Simulation summary

Ba₂CuSi₂O₇ (P4̄2₁m); r2SCAN+D3(BJ); highest spin magnetic moment among all atomic sites 0.700 Bohr magnetons
copper sulfate (P2₁/m), nanosheet, number of layers: 3; rev-vdW-DF2 (remark: not the ground state); highest spin magnetic moment among all atomic sites 0.584 Bohr magnetons
Y₁₅PbN₁₆ (Im3̄m); SCAN (remark: doubtful); highest spin magnetic moment among all atomic sites 0.076 Bohr magnetons
Cs2MnCl6 (Fm-3m); r2SCAN+rVV10; highest spin magnetic moment among all atomic sites 3.002 Bohr magnetons
Cs2VBr6 (Fm-3m); HLE16; highest spin magnetic moment among all atomic sites 1.956 Bohr magnetons
copper zinc silicon sulfide (Pmn2₁), substitutional W on the Si site (WSi), 1 out of 4; DFT (PBEsol) (remark: doubtful: two programs disagree under PBEsol); highest spin magnetic moment among all atomic sites 0.963 Bohr magnetons
TiVO3 (R3c); optB88-vdW; highest spin magnetic moment among all atomic sites 1.931 Bohr magnetons
beta-lutetium pyrosilicate, substitutional Ta on the Lu site (TaLu), 25% Ta doping; HSE06 hybrid DFT (remark: doubtful); highest spin magnetic moment among all atomic sites 1.060 Bohr magnetons
MnAuCuAl (F4̄3m); DFT-LDA; highest spin magnetic moment among all atomic sites 3.336 Bohr magnetons; MAE (positive for easy axis) 0.000 meV per atom; K_u 0.000 MJ/m³; orbital moment of the most magnetic element 0.016 Bohr magnetons
TaNbVO₆ (Cm); PBEsol+SOC; highest spin magnetic moment among all atomic sites 2.544 Bohr magnetons; largest absolute orbital contribution to an atom's magnetic moment 0.063 Bohr magnetons
HfTi₂VO₈ (Cm); EV93; highest spin magnetic moment among all atomic sites 0.976 Bohr magnetons
BaTaRhO6 (P312), (11-20) surface, 10.5 Å film; r2SCAN meta-GGA; highest spin magnetic moment among all atomic sites 0.575 Bohr magnetons
Ag₂Cr₂SiS₆(010) slab (C2/m), 10.2 Å thick layer; HSE06 hybrid DFT (remark: not the ground state); highest spin magnetic moment among all atomic sites 3.116 Bohr magnetons
CsReCl₆, (112̄0) slab, roughly 14 angstroms thick, using the ordered phase's crystallographic axes, outermost chlorine atoms replaced by iodine; r2SCAN meta-GGA; highest spin magnetic moment among all atomic sites 1.450 Bohr magnetons
SrScHfPt₂, (100) slab, roughly 9 Å in thickness, outermost Pt sites occupied by Ni; HSE06 hybrid DFT; highest spin magnetic moment among all atomic sites 0.285 Bohr magnetons
Ti₃V₂C₅, (010) slab, roughly 8 Å in thickness, outermost Ti sites occupied by Cr; MVS (remark: doubtful); highest spin magnetic moment among all atomic sites 1.648 Bohr magnetons
HPb₂PF₁₀ (P1̄), substitutional Sb on the Pb site (SbPb), 1 out of 4; rVV10 (remark: doubtful: differences from other cells or methods may come from unequal k-meshes, smearings or other settings); highest spin magnetic moment among all atomic sites 0.215 Bohr magnetons
MnAu₃(0001) slab (P6₃/mmc), 7.0 Å thick layer; r2SCAN meta-GGA (remark: not the ground state); highest spin magnetic moment among all atomic sites 4.538 Bohr magnetons
nickel stannate (R3̄); SOGGA; highest spin magnetic moment among all atomic sites 1.560 Bohr magnetons
Cs₂KMoF₆ (Fm3̄m); r2SCAN meta-GGA; highest spin magnetic moment among all atomic sites 1.973 Bohr magnetons
ilmenite nickel titanate (R3̄); N12-SX; highest spin magnetic moment among all atomic sites 1.691 Bohr magnetons; median optical transition energy E_med 7.817 eV; vs measured: ordered moment = 2.25 μB (powder, for Ni, neutron diffraction)
Cr3MnO8 (Cm); r2SCAN+rVV10; highest spin magnetic moment among all atomic sites 2.695 Bohr magnetons
LaCrS3 (Pnma), (010) surface, 7.5 Å film; r2SCAN+rVV10; highest spin magnetic moment among all atomic sites 2.821 Bohr magnetons
Rb2AgNiF6 (Fm-3m), (110) surface, 11.9 Å film; HSE06 hybrid DFT; highest spin magnetic moment among all atomic sites 1.296 Bohr magnetons